Calculated properties

HSE06 run on yttrium monocarbide (0 1 0) [C2/m], 8.7 Å film finished: computed band gap = 0.00 eV
r2SCAN run on ordered In0.5Al0.5Se [R3m] finished: computed band gap = 0.00 eV
r2SCAN run on scandium monotelluride [Fm-3m] finished: computed band gap = 0.00 eV
HSE06 run on TaMoRuCo2Rh3 [Pm] finished: computed band gap = 0.00 eV
PBEsol run on CoNi2 (0 0 1) [I4_1/amd], 5.2 Å film finished: computed band gap = 0.00 eV
HSE06 run on Ti6GaN, film with its surfaces parallel to the (11-20) planes, about 12 Å thick (on the ordered crystal's own axes), with Zr for the outermost Ti finished: computed band gap = 0.00 eV
HISS run on YPt3As [I4mm] finished: computed band gap = 0.00 eV
HSE06@PBE run on ordered BiSbSTe0.5Se1.5 [Cm] finished: computed band gap = 0.80 eV
N12 run on Y8Au4MgInGa2 [P2/m] finished: computed band gap = 0.00 eV
r2SCAN run on CaIr2In2 [Fmmm] finished: computed band gap = 0.00 eV
TASK run on CsVO3 [Pbcm], (010) surface, 6.1 Å film finished: computed band gap = 3.82 eV [measured: bulk CsVO3 (Pbcm): optical gap 3.37 eV (powder, indirect, Tauc plot)]
LDA run on ScAgTe2 (0 0 1) [P-42_1m], 4.6 Å film finished: computed band gap = 1.58 eV
LDA+SOC run on RhNbSe2Te2 [Pm], atomically thin sheet, 2 layers finished: computed band gap = 0.00 eV
HSE06 run on InGa2AlSe6 [C2/c], (110) surface, 8.4 Å film finished: computed band gap = 2.22 eV
PBEsol+D3 run on Cd2SiF8 [C2/m] finished: computed band gap = 3.77 eV
HSE06 run on Au5Cu6Zn [Immm], (001) surface, 17.7 Å film finished: computed band gap = 0.00 eV
PBEsol+DMFT run on IrCo2Ni2Al5 [P4mm] finished: computed band gap = 0.00 eV
HISS+SOC run on TiSnPtSe6 [P312], atomically thin sheet, 2 layers finished: computed band gap = 1.14 eV
r2SCAN+SOC run on AuAsTe4 (0 1 0) [C2/m], 4.2 Å film finished: computed band gap = 0.00 eV
r2SCAN+SOC run on Sc2InN3 (0 1 0) [Pmmn], 9.1 Å film finished: computed band gap = 1.43 eV
HLE17 run on YNi2In (11-20) [R-3m], 6.6 Å film finished: computed band gap = 0.00 eV
HSE03+SOC run on LaRuGe3 (1 0 0) [I4mm], 4.4 Å film finished: computed band gap = 0.00 eV
r2SCAN run on silver chromium thiophosphate [P2/c], atomically thin sheet, 1 layer (remark: not the ground state) finished: computed band gap = 1.45 eV [measured: bulk AgCrP2S6 (P2/c): optical gap 1.32 eV (300 K, absorption onset from transmission and reflection)]
HSE12s run on V2MoB4 [Immm], (100) surface, 6.0 Å film finished: computed band gap = 0.00 eV